Simulation summary

According to WC, uranium iron sulfide (UFeS3) [Cmcm] has a net magnetization of 0.40 Bohr magnetons per atom. At the r2SCAN meta-GGA level, Np [P4/nmm] (+2% biaxial strain in the (001) plane) (remark: without LO-TO splitting) shows a highest phonon wavenumber at q = 0 (without LO–TO splitting) of 134 cm-1. According to r2SCAN meta-GGA, manganese zinc fluoride (MnZnF4) [P1] (remark: not the ground state) has a largest on-site spin moment of 4.414 μB and a ΔE vs. Pnc2 order of -0.047 meV atom⁻¹. According to DFT-LDA, copper zinc silicide (Cu2ZnSi2) [C2/m] (at the lattice parameters of Ag2ZnSi2) has a calculated VBM–CBM gap of 0.00 eV. According to HSE06 hybrid DFT, Ag3TeS3F [R3m] has an atomic volume of 24.3 Å3/atom. At the DFT (PBEsol) level, niobium sulfide (NbS) [P-6m2] (uniaxially strained by +0.75% along [1-100]) shows a density of states within about 0.2 eV of the Fermi energy of 0.598 states/eV per atom, an average Fermi velocity of 5.817 10⁵ m/s, a strain energy Es of 0.669 meV atom⁻¹ and a uniaxial stress (tension positive) of 1.769 GPa. At the PET-OMat-S (machine-learned potential) level, Al2Si2O7 [Fd-3m] (remark: without LO-TO splitting) shows a highest phonon wavenumber at q = 0 (without LO–TO splitting) of 946 cm-1. According to PET-MAD-S 1.6 (machine-learned potential), Lu5Se4S [I4/mmm] (-1% (001) biaxial strain) has a strain energy Es of 3.291 meV atom⁻¹ and a mean in-plane normal stress in the tension-positive convention of -2.499 GPa. At the r2SCAN+rVV10 level, GaS [R-3m] (+2% biaxial strain in the (10-10) plane) shows a direction-averaged hole mass mh (harmonic mean) of 0.597 mₑ. According to DFT-LDA, L10 FeNi [P4/mmm] has an atomic volume of 10.3 Å3/atom. In the lab, it shows a volume of 11.49 Å³/atom (diffraction). At the r2SCAN meta-GGA level, tungsten molybdenum nitride (WMo5N3) [P3m1] shows a lattice parameter a of 2.879 Å, a lattice parameter c of 15.01 Å, a calculated density of 10.88 g/cm3, a mean NN distance of 2.147 Å, a shortest center-to-vertex distance in the N coordination polyhedron of 2.142 Å and a longest N bond length in the first coordination shell of 2.164 Å. According to r2SCAN meta-GGA, Au4Mn2Li3 intermetallic [C2/m] (remark: doubtful: it includes the strain energy of another functional's geometry) has a heat of formation of -0.35 eV/atom. At the TPSS level, FeRhCu2 intermetallic [P4/mmm] shows a density of states within about 0.2 eV of the Fermi energy of 0.742 states/eV per atom, an average Fermi velocity of 3.249 10⁵ m/s, a spin polarisation of the electronic states near the Fermi level of -40.13 % and a largest on-site spin moment of 3.002 μB. At the r2SCAN meta-GGA level, barium gold oxide (Ba4Au2O) [P2_1/m] shows a lattice parameter a of 7.658 Å, a cell length b of 7.915 Å, a lattice parameter c of 9.039 Å, a calculated density of 6.072 g/cm3, a mean NN distance of 2.730 Å and a lattice parameter β (conventional cell) of 106.8 °. According to PBEsol+DMFT, zirconium molybdenum selenide (Zr3MoSe6) [R-3] has a maximum long-time d-shell magnetic moment in the paramagnetic phase of 1.456 μB and a largest instantaneous d-electron local moment of 2.139 μB. At the HSEsol level, MnFeCoNi5 intermetallic [Amm2] shows an atomic volume of 11.1 Å3/atom.